crystal, space group, case, theory, remark, result, experimental value
Mo3Te4, R-3, "Mn substituting for Mo, 1 in 12", HSE06 hybrid DFT, -, calculated largest energy gap near the Fermi level 0.832 eV; calculated energy of the lowest unoccupied state relative to the highest occupied state 0.000 eV, "undoped Mo3Te4 (hR15, R-3): band gap 0 eV (a metal, no gap)"
LiSb3O8, P21/c, "neutral interstitial O, supercell of 48 atoms", r²SCAN+D3(BJ), doubtful: the cell isn't fully relaxed, calculated largest energy gap near the Fermi level 1.780 eV; calculated energy of the lowest unoccupied state relative to the highest occupied state 1.780 eV, -
tetragonal zircon bismuth vanadium tetraoxide, -, "substitutional Co impurity at the vanadium site, 1 out of 6", HSE06 hybrid DFT, doubtful, calculated largest energy gap near the Fermi level 1.049 eV, -
CaTi2O4-type magnesium aluminium oxide, -, "substitutional As impurity at the O site (next to 4 Al), 1 out of 40", DD-r²SCANH, doubtful, calculated largest energy gap near the Fermi level 4.031 eV, -
coesite (silicon(IV) oxide), C2/c, "substitutional H impurity at the O site (site 2 of 5), 1 out of 16", sX-LDA, -, calculated largest energy gap near the Fermi level 4.045 eV; calculated energy of the lowest unoccupied state relative to the highest occupied state 1.884 eV; cell spin magnetic moment 1 μ_B; largest atomic spin magnetic moment 0.237 μ_B, "undoped SiO2 (α-quartz, P3121): band gap 8.9 eV"
TiHf2GeO8, P2, "neutral interstitial Ti, supercell of 36 atoms", HSE06 hybrid DFT, -, calculated largest energy gap near the Fermi level 2.235 eV; calculated energy of the lowest unoccupied state relative to the highest occupied state 1.565 eV; cell spin magnetic moment 2 μ_B; largest atomic spin magnetic moment 0.715 μ_B, -
HgCdSeTe, P3m1, "neutral antisite Hg on the Te sublattice (next to 1 Cd and 3 Hg), supercell of 32 atoms", r²SCAN0, doubtful, calculated largest energy gap near the Fermi level 0.833 eV; calculated energy of the lowest unoccupied state relative to the highest occupied state 0.833 eV, -
PdLiRbF6, P312, "neutral H interstitial, supercell of 27 atoms", r2SCAN meta-GGA, -, calculated largest energy gap near the Fermi level 1.175 eV; calculated energy of the lowest unoccupied state relative to the highest occupied state 1.175 eV, -
Zn2PN3, Cmc21, -, PBEsol+D3(BJ)+U, -, calculated largest energy gap near the Fermi level 3.076 eV; calculated energy of the lowest unoccupied state relative to the highest occupied state 3.076 eV, "band gap 3.8 eV (powder, 295 K, diffuse reflectance)"
Ruddlesden-Popper Ba2SnO4, I4/mmm, "Mo substituting for Sn, 1 in 5", TASK, -, calculated largest energy gap near the Fermi level 2.474 eV, -
KNaTiF6, P312, -, HSE06 hybrid DFT, -, calculated largest energy gap near the Fermi level 7.319 eV; calculated energy of the lowest unoccupied state relative to the highest occupied state 7.319 eV, -
ZnCa2SrO4, Cmcm, -, r²SCAN+rVV10, -, calculated largest energy gap near the Fermi level 3.659 eV; calculated energy of the lowest unoccupied state relative to the highest occupied state 3.659 eV, -
TiS3 (titanium trisulphide), P21/m, "substitutional Hf impurity at the Ti site, 1 out of 8", LC-ωPBE, -, calculated largest energy gap near the Fermi level 5.914 eV; calculated energy of the lowest unoccupied state relative to the highest occupied state 5.914 eV, undoped TiS3 (P21/m): band gap 1.07 eV (optical absorption)
BSiPN4, R3, "neutral vacant P site, supercell of 49 atoms", TPSSh, -, calculated largest energy gap near the Fermi level 2.329 eV; calculated energy of the lowest unoccupied state relative to the highest occupied state 2.329 eV; cell spin magnetic moment 1 μ_B; largest atomic spin magnetic moment 0.286 μ_B, -
hexagonal zinc monosulfide, -, "substitutional B impurity at the Zn site, 1 out of 18", HSE12s, -, calculated largest energy gap near the Fermi level 3.332 eV; calculated energy of the lowest unoccupied state relative to the highest occupied state 0.000 eV, "undoped ZnS (2H, P63mc): band gap 3.91 eV (2 K, gap at Gamma)"
wolframite indium orthotantalate, P2/c, -, AK13, -, calculated largest energy gap near the Fermi level 4.382 eV; calculated energy of the lowest unoccupied state relative to the highest occupied state 4.382 eV, -
1T-HfSe2, P-3m1, -, rVV10, -, calculated largest energy gap near the Fermi level 0.426 eV; calculated energy of the lowest unoccupied state relative to the highest occupied state 0.426 eV, band gap 1.13 eV (n-type)
Zn2CdBeS4, Cm, "neutral vacant S site (site 6 of 8), supercell of 32 atoms", vdW-DF3-opt2, -, calculated largest energy gap near the Fermi level 1.431 eV; calculated energy of the lowest unoccupied state relative to the highest occupied state 1.431 eV, -
SnPb7Se3Te5, P1, "neutral vacant Pb site (site 6 of 7), supercell of 32 atoms", HSE06 hybrid DFT, -, calculated largest energy gap near the Fermi level 0.614 eV; calculated energy of the lowest unoccupied state relative to the highest occupied state 0.000 eV, -
NiAs-type magnesium telluride, P63/mmc, -, HSE06 hybrid DFT, -, calculated largest energy gap near the Fermi level 1.425 eV; calculated energy of the lowest unoccupied state relative to the highest occupied state 1.425 eV, "MgTe (zincblende, F-43m): band gap 3.4 eV (direct, low temperature)"
CuC2N3 (copper(I) dicyanamide), Cmcm, "substitutional Sc impurity at the Cu site, 1 out of 6", DSH, -, calculated largest energy gap near the Fermi level 2.741 eV, -
GeSi7, Pmn21, -, DFT (PBEsol), -, calculated largest energy gap near the Fermi level 0.390 eV; calculated energy of the lowest unoccupied state relative to the highest occupied state 0.390 eV, -
SrSiO3 (strontium metasilicate), Pm-3m, "substitutional Lu impurity at the Sr site, 1 out of 8", HSE06 hybrid DFT, "doubtful: the moment doesn't fit the electron count, so bands are partly filled on this k-mesh", calculated largest energy gap near the Fermi level 4.264 eV; calculated energy of the lowest unoccupied state relative to the highest occupied state 0.000 eV; cell spin magnetic moment 0.750 μ_B; largest atomic spin magnetic moment 0.059 μ_B, -
ZnSrC2N4, P21/m, "substitutional Si impurity at the C site (site 1 of 2), 1 out of 8", LC-ωPBE, -, calculated largest energy gap near the Fermi level 8.635 eV; calculated energy of the lowest unoccupied state relative to the highest occupied state 8.635 eV, -
ZrKSe2F, P21/m, "substitutional I impurity at the Se site (5-fold site), 1 out of 16", DFT-LDA, -, calculated largest energy gap near the Fermi level 1.118 eV; calculated energy of the lowest unoccupied state relative to the highest occupied state 0.000 eV, -
Bi2SO6, C2/c, -, r²SCAN+D3(BJ)-ATM, -, calculated largest energy gap near the Fermi level 3.350 eV; calculated energy of the lowest unoccupied state relative to the highest occupied state 3.350 eV, -
Zn2CuP2O8, P-1, "substitutional Ga impurity at the Zn site, 1 out of 4", DD-r²SCANH, -, calculated largest energy gap near the Fermi level 1.922 eV; calculated energy of the lowest unoccupied state relative to the highest occupied state 1.062 eV; cell spin magnetic moment 1 μ_B; largest atomic spin magnetic moment 0.810 μ_B, -
Bi2Ca2RbCs, P4mm, "neutral vacant Ca site, supercell of 24 atoms", r²SCAN+D4, -, calculated largest energy gap near the Fermi level 0.806 eV; calculated energy of the lowest unoccupied state relative to the highest occupied state 0.000 eV, -
HgBa2Sb2, Cmc21, -, r2SCAN meta-GGA, -, calculated largest energy gap near the Fermi level 0.304 eV; calculated energy of the lowest unoccupied state relative to the highest occupied state 0.304 eV, -
Ag2CdSiS2Se2, C2, "As substituting for Se, 1 in 8", HSE06 hybrid DFT, -, calculated largest energy gap near the Fermi level 1.107 eV; calculated energy of the lowest unoccupied state relative to the highest occupied state 0.000 eV, -
LaYCu2O2Te2, P4mm, "Br substituting for Te (site 1 of 2), 1 in 8", HSE06 hybrid DFT, -, calculated largest energy gap near the Fermi level 1.280 eV; calculated energy of the lowest unoccupied state relative to the highest occupied state 0.000 eV, -
Zn3MgSTe3, Amm2, "neutral antisite S on the Te sublattice (next to 1 Mg and 3 Zn), supercell of 32 atoms", HISS, -, calculated largest energy gap near the Fermi level 1.741 eV; calculated energy of the lowest unoccupied state relative to the highest occupied state 1.741 eV, -